NbAs (space group I41md)
functional: GGA-PBEsol
volume: 17.1 Å³/atom
experiment: volume = 17.39 Å³/atom (diffraction)

Nb$_3$Co$_5$Ni$_3$ (space group Cm)
functional: GGA-PBE
volume: 12.5 Å³/atom

kotulskite (PdTe) (space group P63/mmc)
functional: GGA-PBE
volume: 22.0 Å³/atom
experiment: volume = 21.17 Å³/atom (diffraction)

HfTi$_3$O$_8$ (space group I$\bar{4}$2m)
functional: MACE-MPA-0 (machine-learned potential)
volume: 10.6 Å³/atom

Li$_2$H$_2$SO$_5$ (space group P2$_1$)
functional: PBE+D3
volume: 10.1 Å³/atom
experiment: volume = 10.33 Å³/atom (diffraction)

perovskite BaSnO$_3$
functional: r²SCAN+D3(BJ)
volume: 14.0 Å³/atom
experiment: volume = 13.87 Å³/atom (diffraction)

hcp Ti
functional: PET-OMAD-S (machine-learned potential)
volume: 16.7 Å³/atom
experiment: volume = 17.64 Å³/atom (diffraction)

half-Heusler HfNiSi
functional: GGA-PBE
volume: 16.1 Å³/atom

CaF2-type NiSi$_2$
functional: SevenNet-0 (machine-learned potential)
volume: 13.4 Å³/atom
experiment: volume = 13.17 Å³/atom (diffraction)

PbZr$_3$O$_8$ (space group Cmmm)
functional: SevenNet-0+D3(BJ) (machine-learned potential)
volume: 13.4 Å³/atom

BiSbSe$_2$Te (space group R3m)
functional: PBE+D3(BJ)
volume: 28.8 Å³/atom

In$_3$Ga$_2$P$_3$Sb$_2$ (space group Cm)
functional: PET-MAD-S 1.6 (machine-learned potential)
volume: 26.9 Å³/atom